First-principles data

Q: What does HSE06 give for tetragonal Cu₃Ag₅(1 0 0) (I4mm, No. 107) (thickness t = 3.9 Å)?
A: The theoretical bandgap energy is 0.00 eV.

Task: estimate the HSE06 result for orthorhombic ordered PbSe₀.₅Te₀.₅(1 0 0) (Pmn2₁, No. 31) (thickness t = 11.1 Å) (remark: doubtful: the cells may differ in a second way, such as a distortion that only some of them made, so their differences needn't come from the stated change).
Answer: theoretical bandgap energy 0.99 eV
Experimentally, bulk PbSe0.5Te0.5 (alloy, Fm-3m) has a band gap of 0.3 eV (300 K, optical gap).

Q: What does HSE12s give for a (001)-oriented slab of Ag₈Y₃ (~11 Å thick ({210} of the parent cubic lattice), outermost Ag replaced by Li)?
A: The theoretical bandgap energy is 0.00 eV.

Q: What does HSE06 give for tetragonal NbGeAs(1 0 0) (P4/nmm, No. 129) (thickness t = 10.7 Å)?
A: The theoretical bandgap energy is 0.00 eV.

Task: estimate the HISS result for tetragonal NbTi (I4/mmm, No. 139).
Answer: theoretical bandgap energy 0.00 eV

Q: What does HSE06 give for hexagonal Cu₄Sc₃Si₂ (P6̄2m, No. 189)?
A: The theoretical bandgap energy is 0.00 eV.

Q: What does HSE06 give for the (0 0 1) surface of orthorhombic cadmium(II) telluride (CdTe) (Pnma, No. 62) (thickness t = 15.3 Å)?
A: The theoretical bandgap energy is 1.91 eV.
Experiment gives bulk CdTe (F-43m) a band gap of 1.4 eV (298 K, direct).

Q: What does HSE06 give for orthorhombic ordered Mg₀.₄Cd₀.₆S₀.₂Te₀.₈(1 0 0) (Imm2, No. 44) (thickness t = 6.7 Å)?
A: The theoretical bandgap energy is 2.76 eV.